DFT results

Experimentally, GaP (F-43m) has a volume of 20.24 Å³/atom (diffraction). r2SCAN+D3(BJ)-ATM gives zinc-blende GaP (space group F-43m) a cell volume per atom of 20.0 Å3/atom.
GAM predicts that YZrPb (space group P4/nmm) has a cell volume per atom of 27.7 Å3/atom.
In experiments on TaAl3 (I4/mmm), the volume is 15.75 Å³/atom (293 K, diffraction). PET-OMAD-S (machine-learned potential) predicts that TaAl3 (space group P4/mmm) has a cell volume per atom of 16.3 Å3/atom.
SevenNet-0 (machine-learned potential) predicts that TiNb2Si2C5 (space group P3m1) has a cell volume per atom of 12.4 Å3/atom.
DFT-LDA gives VW2N3 (space group P-62c) a cell volume per atom of 9.3 Å3/atom.
BEEF-vdW gives HfNb (space group Fd-3m) a cell volume per atom of 20.1 Å3/atom.
GGA-PBEsol predicts that Co2AgSi2 (space group P4/mbm) has a cell volume per atom of 11.8 Å3/atom.
r2SCAN+SOC predicts that Mg2Cd2Se3Te (space group Cm) has a cell volume per atom of 23.3 Å3/atom.